Calculated properties

Within PBEsol, SrPtSnSiGe [P4mm] (2 + 2 superlattice) is found to have a ΔH<sub>f</sub> of -0.66 eV per atom.
Al6BiSbTe4 [#123] (1 + 1 superlattice) was studied in BLYP (remark: doubtful: it includes the strain energy of another functional's geometry), where its ΔH<sub>f</sub> equals -0.15 eV per atom.
Within PBEsol+DMFT, tetragonal GaLiCo<sub>4</sub>Ge<sub>2</sub> [P4/nmm] (2 + 2 superlattice) is found to have a theoretical band gap of 0.00 eV.
Within MACE-MPA-0 (machine-learned potential), tetragonal NiZr<sub>4</sub> [I4/m] is found to have a C<sub>44</sub> of 30.79 GPa, a highest Γ-point phonon frequency of the simulation cell of 153.3 cm-1, a Poisson's ratio (Voigt–Reuss–Hill average) of 0.359, a longitudinal sound velocity v<sub>l</sub> (polycrystalline) of 4.649 km/s, a polycrystalline shear wave velocity of 2.178 km/s and a θ<sub>D</sub>^el of 266.6 K.
rhombohedral NbSeSH [R3m] (1 + 1 superlattice) was studied in HSE06+D3(BJ), where its direction-averaged hole mass m<sub>h</sub> (harmonic mean) equals 1.021 m0, its modulus of rigidity (Hill average) equals 52.37 GPa, its aggregate Young's modulus Y (VRH) equals 126.6 GPa, its C<sub>11</sub> equals 254.4 GPa, its C<sub>12</sub> equals 69.30 GPa and its C<sub>13</sub> equals 13.95 GPa.
orthorhombic SnAlAu [Pmmn] (2 + 2 superlattice) was studied in HSE06, where its electronic density of states near the Fermi level (within about 0.4 eV) equals 0.251 states/eV per atom.
Within r2SCAN, rhombohedral Ga<sub>2</sub>ZnCuZr<sub>4</sub> [R-3m] is found to have a mean atomic volume of 18.3 Å³ per atom.
Within MN15-L, Sr2Pt4SnGeSi2 [P-4m2] (1 + 1 superlattice) (remark: doubtful: the cells may differ in a second way, such as a distortion that only some of them made, so their differences needn't come from the stated change) is found to have an electronic density of states near the Fermi level (within about 0.4 eV) of 0.432 states/eV per atom.
Within PBEsol, trigonal Sn<sub>2</sub>Ca<sub>3</sub>Sr<sub>3</sub>O [P-3m1] (2 + 2 superlattice) is found to have a ΔH<sub>f</sub> of -1.06 eV per atom.
W8CoNi [P4/m] (1 + 1 superlattice) was studied in PBEsol+DMFT, where its theoretical band gap equals 0.00 eV.
Cu3Au-type Ni<sub>3</sub>Mn was studied in PET-OMat-S (machine-learned potential), where its ΔH<sub>f</sub> equals -0.13 eV per atom.
orthorhombic Co<sub>3</sub>PtZr<sub>2</sub>Si<sub>2</sub>Ge<sub>2</sub> [Pmm2] (1 + 1 superlattice) was studied in LDA (remark: doubtful: it includes the strain energy of another functional's geometry), where its ΔH<sub>f</sub> equals -0.77 eV per atom.
Within HSE06, β-CuRbC<sub>2</sub> is found to have a mean atomic volume of 25.9 Å³ per atom. As measured, CuRbC2 (P4/mmm) has a volume of 24.47 Å³/atom (diffraction).
orthorhombic Ir<sub>5</sub>Co<sub>5</sub>W<sub>2</sub> [Pmma] (2 + 2 superlattice) was studied in SevenNet-0 (machine-learned potential), where its mean atomic volume equals 13.4 Å³ per atom.
monoclinic GaInTa<sub>2</sub>Hf<sub>2</sub> [P2/m] (1 + 1 superlattice) was studied in r2SCAN, where its theoretical density equals 12.97 g/cm³, its ⟨d<sub>NN</sub>⟩ equals 2.892 Å, its cell parameter a equals 7.641 Å, its b-axis length equals 3.187 Å, its c lattice constant equals 10.23 Å and its cell angle beta (conventional cell) equals 111.8 °.
monoclinic Mo<sub>2</sub>MnMgO<sub>8</sub> [P2] (1 + 1 superlattice) was studied in SevenNet-0 (machine-learned potential), where its modulus of rigidity (Hill average) equals 34.95 GPa, its aggregate Young's modulus Y (VRH) equals 95.32 GPa, its highest Γ-point phonon frequency of the simulation cell equals 809.9 cm-1, its Poisson's ratio (Voigt–Reuss–Hill average) equals 0.364, its longitudinal sound velocity v<sub>l</sub> (polycrystalline) equals 5.875 km/s and its polycrystalline shear wave velocity equals 2.720 km/s.
Within HSE06, tetragonal Pb<sub>2</sub>AgMgLa<sub>4</sub> [P4/mmm] (3 + 3 superlattice) is found to have an electronic density of states near the Fermi level (within about 0.4 eV) of 0.673 states/eV per atom.
Within SevenNet-l3i5 (machine-learned potential), tetragonal Ni<sub>4</sub>Ir [I4/m] is found to have a mean atomic volume of 11.5 Å³ per atom.
ordered Ba0.5Sr0.5SnN2 [I-4, #82] (1 + 1 superlattice) was studied in HSE06, where its theoretical band gap equals 2.37 eV.
tetragonal Zr<sub>2</sub>Hf<sub>2</sub>C [P4mm] (2 + 2 superlattice) was studied in PBEsol, where its ΔH<sub>f</sub> equals -0.28 eV per atom.
Within r2SCAN, monoclinic Ni<sub>6</sub>VTa [P2<sub>1</sub>/m] (2 + 2 superlattice) is found to have a mean atomic volume of 11.5 Å³ per atom.
Within HSE06, orthorhombic Pt<sub>3</sub>Ti<sub>2</sub> [Cmcm] is found to have a mean atomic volume of 15.5 Å³ per atom.
tetragonal NaKTe [P4/nmm] was studied in HSE06, where its median photon energy hν for optical transitions equals 5.693 eV.
monoclinic GaZnLiRh [Pm] (1 + 1 superlattice) was studied in PBEsol, where its ΔH<sub>f</sub> equals -0.44 eV per atom.